According to DFT-PBE, a FeLaSi(101) slab (space group P4/nmm) (film thickness 10.5 Å) (remark: doubtful) has an electron work function of 3.86 eV. As measured, FeLaSi (P4/nmm) has a work function of 3.2 eV (powder).
According to WC, a L12 Cu<sub>3</sub>Pd(111) slab (space group Pm-3m) (film thickness 4.3 Å) has an electron work function of 5.04 eV.
At the HSE03 level, the (11-20) surface of VSe (space group P63/mmc) (7.3 Å film) (remark: not the ground state; doubtful: this k-mesh is coarse for a metal) shows an electron work function of 4.23 eV.
At the WC level, the (010) surface of HfTiSi2 (space group Pmc21) (15.4 Å film) shows an electron work function of 3.96 eV.
According to DFT-PBEsol, the (100) surface of AlB2N2P (space group Imm2) (6.4 Å film) has an electron work function of 4.32 eV.
According to DFT-r2SCAN, the (110) surface of NiCuZn2 (space group Pmmm) (4.2 Å film) has an electron work function of 4.64 eV.
According to DFT-r2SCAN, a L10 FeNi(110) slab (film thickness 14.0 Å) has an electron work function of 4.61 eV.
According to vdW-DF-C09, a (10-10) film of CdO (about 12 Å thick, with Cu for the outermost Cd) has an electron work function of 5.66 eV.
According to DFT-PBE, a D022 titanium trialuminide(100) slab (film thickness 7.7 Å) has an electron work function of 4.34 eV.
At the DFT-PBEsol level, the (10-10) surface of Pd3PtTe4 (space group P-3m1) (3.6 Å film) shows an electron work function of 4.66 eV.
At the DFT-PBE level, a rocksalt zirconium nitride(001) slab (film thickness 13.8 Å) shows an electron work function of 2.26 eV. Experimentally, ZrN (Fm-3m) has a work function of 3.9 eV.
At the DFT-PBE level, an InPt<sub>2</sub>As(100) slab (space group Pmn2<sub>1</sub>) (film thickness 7.4 Å) shows an electron work function of 4.56 eV.
At the RPBE level, a Ni<sub>2</sub>RuSi<sub>6</sub>(110) slab (space group Immm) (film thickness 12.7 Å) shows an electron work function of 4.80 eV.
According to vdW-DF, a MoWC(11-20) slab (space group P3m1) (film thickness 4.5 Å) has an electron work function of 3.88 eV.
At the DFT-PBE level, the (010) surface of CoNiAl5 (space group Cm) (7.0 Å film) shows an electron work function of 4.17 eV.
According to DFT-PBE, an AgCa(010) slab (space group Cmcm) (film thickness 5.7 Å) has an electron work function of 2.62 eV.